We ran HSE on a 2D form of BiSbSeTe₂ (two layers, parallel, Te over Te) and found that its theoretical band gap is 0.88 eV. When zinc-blende GaSb (F-43m) is calculated with PBE+D4, the volume is 28.9 Å³ per atom. We ran RPBE on ScGaAlBP₄ (Pm) (1 + 1 superlattice) and found that its theoretical band gap is 0.85 eV. When Hg₄TeSSe₂ (P3m1) (1 + 1 superlattice) is calculated with PET-OMAD-S (machine-learned potential), the bulk modulus is 48 GPa. We ran PET-OMat-S (machine-learned potential) on Ti₄CoNiCu₂ (P2₁/m) (2 + 2 superlattice) and found that its volume is 13.9 Å³ per atom. When a 2D form of SnS₂ is calculated with HSE06+D3(BJ), the electron affinity is 4.91 eV. When Ag₄TiSe₄ (I4̄2m) is calculated with GGA-PBEsol, the theoretical band gap is 0.96 eV. When Sr₆SnGeO₂ (P4/mmm) (1 + 1 superlattice) is calculated with r²SCAN, the volume is 26.5 Å³ per atom. When Al₃Ga₃P₂As₂Sb₂ (Pm) (1 + 1 superlattice) is calculated with HSE, the theoretical band gap is 0.76 eV. When a sheet of TaS2 (two layers, parallel, S over a hollow) is calculated with PBE+rVV10L, the work function is 5.96 eV. When Ba₃SrSb₂ (Immm) is calculated with optB88-vdW, the volume is 43.0 Å³ per atom. We ran PET-OMAD-S (machine-learned potential) on NbSiC₂ (P6₃mc) and found that its formation energy is 0.11 eV per atom. We ran GFN1-xTB (tight binding) on WSeS (P6̄m2) (2 + 2 superlattice) and found that its volume is 17.9 Å³ per atom. We ran HSE06@PBE on ZrBr4 (P2/c) and found that its theoretical band gap is 4.13 eV. We ran GGA-PBE on Al₂SbAs (Pmm2) (3 + 3 superlattice) and found that its mean electron effective mass is 0.14 electron masses. When Sn₂SiGeC₄ (P3m1) (2 + 2 superlattice) is calculated with GGA-PBE, the hole mass (harmonic mean over directions) is 0.413 m_e. When BaSrZr₂O₆ (P4/mmm) (1 + 1 superlattice) is calculated with GGA-PBE, the formation energy is -3.27 eV per atom. We ran HSEsol on a 2D form of GaSe (two layers, turned 180°, Se over a hollow) and found that its theoretical smallest direct gap is 2.272 eV. We ran SevenNet-l3i5+D3(BJ) (machine-learned potential) on HfSiO4 (P21/c) and found that its volume is 10.0 Å³ per atom. Experimentally, HfSiO4 (I41/amd) has a volume of 10.73 Å³/atom (diffraction). When MnFeCo₂Pt₂Ni₂ (Pmmm) (1 + 1 superlattice) is calculated with BLYP, the net magnetic moment is 1.49 μB per atom. When Ca2PbSn5 (Pmmm) is calculated with GGA-PBEsol, the volume is 26.3 Å³ per atom. When a 2D form of ZrS₂ (two layers, turned 180°, S over a deeper S) is calculated with HSE, the theoretical band gap is 1.83 eV. When B2 CuPd (1 + 1 superlattice) is calculated with MEAM (force field), the volume is 12.7 Å³ per atom. Experiment gives CuPd (Pm-3m) a volume of 13.34 Å³/atom (diffraction). We ran rSCAN on TiNbRu₂ (P4/mmm) and found that its density of states within about 0.4 eV of the Fermi level is 0.650 states/eV per atom. We ran GGA-PBE on HfZrTiSnO₈ (C222) (2 + 2 superlattice) (remark: doubtful: it includes the strain energy of another functional's geometry) and found that its formation energy is -2.85 eV per atom. We ran GGA-PBEsol on NbWRe₂P₄ (Pmm2) (1 + 1 superlattice) and found that its theoretical band gap is 0.00 eV. We ran PET-OMAD-S+D3(BJ) (machine-learned potential) on a sheet of PtSe2 (two layers, parallel, Se over Pt) and found that its binding energy of the two layers is 0.787 J/m². When Al4SbAsBi2 (P-4m2) (1 + 1 superlattice) is calculated with GW (G0W0@PBEsol) (remark: doubtful: the k-mesh, or the interpolation on it, may be too coarse), the theoretical band gap is 0.90 eV. When BeFeNiSi (F4̄3m) is calculated with SevenNet-0 (machine-learned potential), the formation energy is -0.48 eV per atom. When a 2D form of WSTe (two layers, turned 180°, S over W) is calculated with PBE+D3(BJ), the lattice constant a is 3.319 Å, the mean distance to the nearest neighbour is 2.523 Å, the height between the outermost atoms is 9.878 Å and the spacing of the two layers' centres is 6.469 Å. When fcc Co is calculated with GGA-PBE, the volume is 10.9 Å³ per atom. When Co (Fm-3m) is measured, the volume is 11.13 Å³/atom (diffraction). We ran DFT-LDA on a 2D form of TaSe₂ and found that its density of states within about 0.2 eV of the Fermi level is 0.817 states/eV per atom.